AM05 predicts that InBSb<sub>2</sub> in R3m (pressure: 1.5 GPa) has a DOS within ~0.2 eV of E<sub>F</sub> of 0.236 states/eV per atom.
HSE06@PBE gives cesium bismuth bromide (Cs<sub>3</sub>Bi<sub>2</sub>Br<sub>9</sub>) in P-3m1 (uniaxially strained by +4.5% along [1-100]) a calculated band gap of 3.09 eV. In the lab, unstrained Cs3Bi2Br9 (layered vacancy-ordered perovskite, P-3m1) shows an optical gap of 2.46 eV (powder, UV-vis reflectance).
DFT-PBE predicts that ordered NiGe<sub>0.25</sub>Si<sub>0.75</sub> in Pm has a lattice parameter along the a axis of 5.208 angstrom, a cell length b of 3.415 angstrom, a lattice parameter c of 5.675 angstrom, a D<sub>calc</sub> of 6.444 g/cm³, an average nearest-neighbour interatomic distance of 2.303 angstrom and a conventional unit cell angle β of 90.04 degrees.
PBE+U gives InCr<sub>3</sub>O<sub>6</sub> in R3 a total magnetic moment per atom of 0.90 μB per atom.
SevenNet-0 (machine-learned potential) gives Y2LuScO6 in P3m1 an enthalpy of formation of -3.51 eV per atom.
PBE+D3(BJ) predicts that ordered Hf<sub>0.75</sub>Zr<sub>0.25</sub>S<sub>2</sub> in C2/m has a lattice parameter along the a axis of 13.08 angstrom, a cell length b of 3.614 angstrom, a lattice parameter c of 12.51 angstrom, a D<sub>calc</sub> of 5.643 g/cm³, an average nearest-neighbour interatomic distance of 2.542 angstrom and a conventional unit cell angle β of 118.5 degrees.
DFT-PBE predicts that ordered Mg<sub>0.5</sub>Zn<sub>0.5</sub>Sc<sub>2</sub>O<sub>4</sub> in F-43m has an enthalpy of formation of -3.10 eV per atom.
vdW-DF-cx predicts that Heusler FeCo<sub>2</sub>Ge (remark: doubtful: it includes the strain energy of another functional's geometry) has an enthalpy of formation of -0.14 eV per atom. In the lab, it shows a formation enthalpy of -46.39 kJ/mol (powder, 298 K, high-temperature direct synthesis calorimetry).